Simulation summary

Calculations on YAlN2 in R-3m with DFT-PBE yield a C13 of 86.54 GPa, a C33 of 403.9 GPa and a C44 of 97.88 GPa. Calculations on an atomically thin sheet of MoSe2 with DFT-PBEsol yield a lowest q = 0 optical phonon frequency ν_opt (minus sign if imaginary) of 168.2 cm⁻¹. With DFT-PBEsol, we obtain for P2Se5 in Fdd2, orthorhombic (-2.4% biaxial strain in the (100) plane) (remark: doubtful) an average electron effective mass of 0.57 m0. As measured, La2O3 (C-form, Ia-3) has an optical gap of 5.6 eV (film, onset of strong absorption, UV absorption edge). Calculations on hexagonal La2O3 (+3% biaxial strain in the (0001) plane) with DFT-PBE yield a calculated smallest direct gap of 3.970 eV. With DFT-PBE, we obtain for FeCo2NiB2 in Cm (+2% biaxial strain in the (001) plane, other dimensions held) an electronic DOS in a window of about ±0.2 eV centered on the Fermi energy of 1.002 states/eV per atom, a spin polarization near the Fermi level of -57.30 %, a highest spin moment of any atom of 2.205 Bohr magnetons, a strain energy per atom of 9.427 meV atom⁻¹ and a direction-averaged in-plane stress σip (positive for tension) of 9.254 GPa. Calculations on Sc3AlGaN5 in Cm, monoclinic with DFT-PBEsol yield an average electron effective mass of 0.35 m0. Calculations on WTeO6 in P21 with DFT-r2SCAN yield an average electron effective mass of 0.54 m0. Experiment gives EuTe (Fm-3m) a formation enthalpy of -389.9 kJ/mol, or -2.021 eV/atom. Calculations on EuTe in Fm-3m, cubic with DFT-PBEsol yield a ΔEf of -1.7 eV atom⁻¹. With DFT-PBE, we obtain for V2H in I4_1/amd, tetragonal (-3% biaxial strain in the (001) plane) an electronic DOS in a window of about ±0.4 eV centered on the Fermi energy of 0.712 states/eV per atom. Calculations on ordered CuTe0.5Se0.5 in P-6m2, hexagonal (-2% biaxial strain in the (0001) plane) with revPBE (remark: without LO-TO splitting) yield a highest Γ-point phonon frequency of 157 cm⁻¹. With PW91, we obtain for TiW in Pm-3m, cubic (remark: doubtful: it includes the strain energy of another functional's geometry) a ΔEf of 0.1 eV atom⁻¹. Experimentally, NiSi (Pnma) has a highest zone-centre phonon of 398 cm⁻¹ (film, Raman scattering at room temperature). Calculations on CsCl-type NiSi with SCAN (remark: without LO-TO splitting) yield a highest Γ-point phonon frequency of 174 cm⁻¹. Calculations on an atomically thin sheet of VSe2 with DFT-r2SCAN (remark: doubtful) yield a net magnetization of 0.4 Bohr magnetons per atom. Calculations on Li2TaAsO6 in P4/m with DFT-PBE (remark: without LO-TO splitting) yield a highest Γ-point phonon frequency of 852 cm⁻¹. In experiments on CsScCl3 (P63/mmc), a = 7.35, c = 6.045 Å (diffraction). Calculations on CsScCl3 in P6_3/mmc, hexagonal with DFT-PBE yield a mass per unit volume of 3.110 g cm⁻³, an average nearest-neighbour interatomic distance of 2.834 angstrom, a lattice parameter a of 7.645 angstrom, a lattice parameter c of 5.996 angstrom and an average distance from the Sc site to its 8 nearest neighbors of 2.699 angstrom. With MACE-MPA-0 (machine-learned potential), we obtain for Cd3SSe2 in P-3m1, trigonal a C44 of 29.25 GPa, a Poisson's ratio (Hill) of 0.306, a longitudinal sound speed in the polycrystalline material of 3.903 km/s, a transverse sound velocity vt of the polycrystalline aggregate of 2.063 km/s and a ΘD (elastic) of 242.4 K.